With DFT (PBEsol), we obtain for lanthanum chromite (space group Imma, #74) a bulk modulus K of 192 GPa. Experimentally, LaCrO3 (Pnma) has a bulk modulus of 188 GPa (high-pressure neutron powder diffraction at room temperature).

With LAK, we obtain for LiIn2F6 (space group P321, #150) an electronic DOS in a window of about ±0.2 eV centered on the Fermi energy of 0.133 states/eV per atom.

With optB88-vdW, we obtain for Pd3Sn4 (space group R-3m) (remark: doubtful: it includes the strain energy of another functional's geometry) a heat of formation of -0.34 eV/atom.

With DFT (PBEsol), we obtain for V5CuFe4 (space group P4/mmm, #123) a theoretical density of 7.760 g/cc, a ⟨dNN⟩ of 2.447 Å, a unit-cell edge length a of 2.740 Å, a c-axis lattice parameter of 15.44 Å and a mean distance d_avg of the 8 nearest atoms from the Cu site of 2.592 Å.

With DFT (r2SCAN), we obtain for In3B3As4Sb2 (space group P3m1, #156) a V/N of 22.6 Å³/atom.

Calculations on Nb2Sn (space group P63/mmc, #194) with DFT (PBEsol) yield a lowest Γ-point phonon frequency excluding acoustic modes (imaginary reported as negative) of -87.60 cm^-1.

With hybrid DFT (HSE06), we obtain for MgAg2MnO4 (space group P2/m, #10) (under biaxial strain of -1.5% in the (001) plane) a largest local magnetic moment (spin contribution) of 2.780 Bohr magnetons, an E_strain of 4.587 meV atom⁻¹ and an average in-plane normal stress (+ tensile, − compressive) of -4.270 GPa.

With vdW-DF-C09, we obtain for In2NiAu3Sn3 (space group P3m1, #156) a heat of formation of 0.03 eV/atom.

With DFT (r2SCAN), we obtain for Pb2ZrSnO6 (space group Pm, #6) (under biaxial strain of -0.75% in the (001) plane) a V/N of 14.2 Å³/atom.

Calculations on CaCdPH (space group P63mc, #186) with PBEsol+SOC yield a theoretical band-gap energy of 0.98 eV.

With DFT (PBEsol), we obtain for CdIn2SiO6 (space group R3, #146) (+4.5% uniaxial deformation along [0001]) a V/N of 11.5 Å³/atom.

Calculations on B20 manganese monogermanide with DFT (PBEsol) yield a unit-cell edge length a of 4.680 Å, a theoretical density of 8.264 g/cc, a ⟨dNN⟩ of 2.385 Å, a minimum distance from Ge to its nearest neighbors of 2.385 Å and a distance from Ge to its farthest first-shell neighbor of 2.897 Å. As measured, it has a = 4.769 Å (B20 cubic, 10 K, neutron powder diffraction).

Calculations on InB3N4 (space group Amm2, #38) (under biaxial strain of +1.5% in the (010) plane, other dimensions fixed) with DFT (PBEsol) (remark: doubtful: two programs disagree under PBEsol) yield an average electron effective mass of 0.87 m_0.

With TM, we obtain for Sr2SiS4 (space group Ama2, #40) a theoretical lowest direct band-gap energy E_dir of 3.457 eV. In experiments on Sr2SiS4 (P21/m), the optical gap is 4.35 eV (roughly, the onset of absorption, at an unstated temperature, by diffuse reflectance, on a powder).

With SevenNet-l3i5 (machine-learned potential), we obtain for Zr6NiGe2 (space group P-62m) a Voigt–Reuss–Hill shear modulus of 36.56 GPa, a polycrystalline Young's modulus (Hill) of 99.80 GPa, an elastic stiffness c11 of 178.7 GPa, an elastic stiffness c12 of 108.0 GPa, an elastic stiffness c13 of 102.8 GPa and an elastic stiffness c33 of 138.6 GPa.

Calculations on Xe (space group P63/mmc) (at 1.5 GPa) with HSE06+D3 yield a theoretical band-gap energy of 7.49 eV. In experiments on Xe (solid) at ambient pressure, the band gap is 9.3 eV (direct).

Calculations on PuCoC2 (space group Amm2, #38) (under biaxial strain of +2.25% in the (001) plane) with CHGNet 0.3.0 (machine-learned potential) yield a V/N of 12.5 Å³/atom.

With rev-vdW-DF2, we obtain for SrClI (space group C2/m, #12) an average electron effective mass of 0.32 m_0.

Calculations on Sn2SSeTe2 (space group C2, #5) (C2 site ordering, fraction of unlike pairs = 100%) with DFT (PBEsol) yield a V/N of 31.0 Å³/atom.

Calculations on C9H8ClNO3 (space group P-1, #2) with TASK (remark: doubtful) yield an average electron effective mass of 6.72 m_0.

Calculations on Fe2Co2Al3Si (space group P4/mmm, #123) (+2% uniaxial deformation along [001]) with DFT (PBEsol) yield a V/N of 11.2 Å³/atom.

Calculations on Ga3Al3N4P2 (space group P3m1, #156) with SCAN yield an electronic DOS in a window of about ±0.4 eV centered on the Fermi energy of 0.038 states/eV per atom.

With DFT (r2SCAN), we obtain for Ru3Co3Ni2 (space group Immm, #71) (fixed Fe3Co3Ni2 cell) (remark: doubtful) a Voigt–Reuss–Hill shear modulus of 68.15 GPa, a polycrystalline Young's modulus (Hill) of 189.5 GPa, a ν_VRH of 0.390, a longitudinal sound speed in the polycrystalline material of 5.845 km s⁻¹, a shear sound speed (polycrystalline) of 2.481 km s⁻¹ and a Debye temperature derived from elastic moduli of 373.2 K.

Calculations on Ti2CoPd2Si4 (space group P-3m1, #164) (-0.8% uniaxial deformation along [11-20]) with DFT (PBEsol) yield an electronic DOS in a window of about ±0.2 eV centered on the Fermi energy of 0.593 states/eV per atom, an E_strain of 0.459 meV atom⁻¹ and a stress along the uniaxial loading direction (positive for tension) of -1.071 GPa.